Calculated properties

PBEsol run on ordered Mg0.5Hg0.5Te5 (C2/m) finished: a = 10.88 Å, b lattice parameter = 8.038 Å, lattice parameter c = 9.002 Å, density ρ = 6.557 g/cm3, average distance from each atom to its closest neighbor = 2.838 Å, ∠(a, c) of the conventional cell = 105.1 °
PBE+U run on FeMo2V6O18 (C2) finished: a = 12.95 Å, b lattice parameter = 5.807 Å, lattice parameter c = 11.25 Å, ∠(a, c) of the conventional cell = 117.6 °
PBEsol run on Al3GaIn2N6 (Cm), -1.2% [100] uniaxial strain finished: a = 11.86 Å, b lattice parameter = 3.255 Å, lattice parameter c = 7.757 Å, density ρ = 5.319 g/cm3, average distance from each atom to its closest neighbor = 1.937 Å, minimum distance from N to its nearest neighbors = 1.887 Å
PBEsol run on Ti2N2O (Cmc21), +0.5% [100] uniaxial strain finished: a = 10.07 Å, b lattice parameter = 5.964 Å, lattice parameter c = 5.413 Å, density ρ = 2.856 g/cm3, average distance from each atom to its closest neighbor = 1.843 Å, minimum distance from O to its nearest neighbors = 1.812 Å
PBE run on RuAlLa (Imma), (001) in-plane biaxial strain of +2.25% finished: a = 6.009 Å, b lattice parameter = 6.042 Å, lattice parameter c = 6.830 Å, density ρ = 7.150 g/cm3, average distance from each atom to its closest neighbor = 2.741 Å, minimum distance from La to its nearest neighbors = 2.763 Å
PBE run on Zn6SSe3Te2 (P3m1), at p = 1.5 GPa finished: a = 4.091 Å, lattice parameter c = 20.04 Å, density ρ = 5.240 g/cm3, average distance from each atom to its closest neighbor = 2.460 Å, minimum distance from Te to its nearest neighbors = 2.580 Å, d_max from Te to its first coordination shell = 2.641 Å
rev-vdW-DF2 run on GeBi4Te7 (P-3m1) finished: a = 4.390 Å, lattice parameter c = 23.96 Å, density ρ = 7.480 g/cm3, average distance from each atom to its closest neighbor = 3.082 Å; vs experiment: a = 4.36, c = 23.92 Å (powder XRD), density 7.638 g/cm³ (trigonal, from X-ray cell)
r2SCAN+rVV10 run on Mo3WSe2Te6 (P3m1), (0001) in-plane biaxial strain of -2.4% finished: a = 3.397 Å, lattice parameter c = 28.18 Å, density ρ = 8.225 g/cm3, average distance from each atom to its closest neighbor = 2.647 Å, minimum distance from Te to its nearest neighbors = 2.696 Å, d_max from Te to its first coordination shell = 2.704 Å
PBEsol run on HfSi5C5Sn (P3m1) finished: a = 3.152 Å, lattice parameter c = 17.99 Å, density ρ = 5.338 g/cm3, average distance from each atom to its closest neighbor = 1.966 Å, minimum distance from Si to its nearest neighbors = 1.841 Å, d_max from Si to its first coordination shell = 1.932 Å
PBE run on CaKCO3F (P-6m2) finished: a = 5.153 Å, lattice parameter c = 4.496 Å, density ρ = 2.541 g/cm3, average distance from each atom to its closest neighbor = 1.782 Å; vs experiment: a = 5.097, c = 4.455 Å
PBEsol run on TaNbW2 (F-43m), at 6 GPa finished: a = 6.364 Å, density ρ = 16.54 g/cm3, average distance from each atom to its closest neighbor = 2.756 Å, minimum distance from Nb to its nearest neighbors = 2.756 Å, d_max from Nb to its first coordination shell = 2.756 Å, volume change = -2.182 %
PBE+D3(BJ) run on ZrPbN2 (P3m1), at p = 3 GPa finished: a = 3.488 Å, lattice parameter c = 6.983 Å, density ρ = 7.367 g/cm3, average distance from each atom to its closest neighbor = 2.119 Å, minimum distance from Zr to its nearest neighbors = 2.031 Å, d_max from Zr to its first coordination shell = 2.078 Å
PBEsol run on ordered Ge0.5Si0.5O2 (P-421m), (001) in-plane biaxial strain of +2% finished: a = 4.391 Å, lattice parameter c = 5.522 Å, density ρ = 5.138 g/cm3, average distance from each atom to its closest neighbor = 1.791 Å, minimum distance from O to its nearest neighbors = 1.775 Å, d_max from O to its first coordination shell = 1.939 Å
r²SCAN run on GaBN2 (R3m), at p = 5 GPa finished: a = 2.872 Å, lattice parameter c = 14.23 Å, density ρ = 5.318 g/cm3, average distance from each atom to its closest neighbor = 1.642 Å, minimum distance from B to its nearest neighbors = 1.489 Å, d_max from B to its first coordination shell = 1.489 Å
LDA run on ordered In0.5Ga1.5O3 (R3), (0001) in-plane biaxial strain of -1.5% finished: a = 5.014 Å, lattice parameter c = 13.74 Å, density ρ = 6.995 g/cm3, average distance from each atom to its closest neighbor = 1.927 Å, minimum distance from In to its nearest neighbors = 2.057 Å, d_max from In to its first coordination shell = 2.237 Å
PBEsol run on NaCl-type yttrium monoselenide finished: a = 5.684 Å, density ρ = 6.072 g/cm3, average distance from each atom to its closest neighbor = 2.842 Å; vs experiment: a = 5.71 Å (rock-salt)